Computed values

cubic YAg (Pm-3m, No. 221) by revPBE => formation energy per atom -0.3 eV atom⁻¹; vs experimental value: formation enthalpy -0.278 eV/atom
hexagonal Bi3(TeO6)(BO3) (P6_3, No. 173) by revPBE+D3 => formation energy per atom -1.4 eV atom⁻¹
aragonite calcium carbonate (Pnma, No. 62) by r2SCAN+D4 => formation energy per atom -2.5 eV atom⁻¹; vs experimental value: formation enthalpy -1207.8 kJ/mol (aragonite, single crystal, 298 K)
monoclinic Ag2MoI4O14 (C2/c, No. 15) by RPBE (remark: it relaxed far from the starting structure) => formation energy per atom -0.4 eV atom⁻¹
cubic silver(I) molybdate (Fd-3m, No. 227) by PBE+U => formation energy per atom -1.2 eV atom⁻¹; vs experimental value: formation enthalpy -200.5 kcal/mol (298 K)
defect chalcopyrite CdGa2S4 (I-4) by SCAN => formation energy per atom -0.8 eV atom⁻¹
monoclinic tungsten dioxide (P2_1/c, No. 14) by SCAN => formation energy per atom -2.0 eV atom⁻¹; vs experimental value: formation enthalpy -589.5 kJ/mol (298.15 K)
alpha-ThSi2-type lanthanum disilicide by PBEsol => formation energy per atom -0.7 eV atom⁻¹; vs experimental value: formation enthalpy -44.4 kcal/mol (298 K)
tetragonal cobalt tantalate (P4_2/mnm, No. 136) by HSEsol => formation energy per atom -2.7 eV atom⁻¹
orthorhombic PrNi (Cmcm, No. 63) by PBE => formation energy per atom -0.3 eV atom⁻¹; vs experimental value: formation enthalpy -56.19 kJ/mol (powder, high-temperature direct synthesis calorimetry)
L12 FePt3 (Pm-3m, No. 221) by PBE+D3 => formation energy per atom -0.2 eV atom⁻¹; vs experimental value: formation enthalpy -82.78 kJ/mol (high-temperature direct synthesis calorimetry)
spinel CdCr2O4 (Fd-3m) by vdW-DF2 => formation energy per atom -2.0 eV atom⁻¹
hexagonal zinc(II) sulfide by r2SCAN+rVV10 => formation energy per atom -1.0 eV atom⁻¹; vs experimental value: ZnS (sphalerite, F-43m): formation enthalpy -202.9 kJ/mol (298 K)
cubic cesium tin(IV) bromide by r2SCANh => formation energy per atom -1.5 eV atom⁻¹
L12 FeNi3 (Pm-3m, No. 221) by LAK => formation energy per atom -0.1 eV atom⁻¹
calcium ferrite-type strontium indate by PBEsol => formation energy per atom -2.0 eV atom⁻¹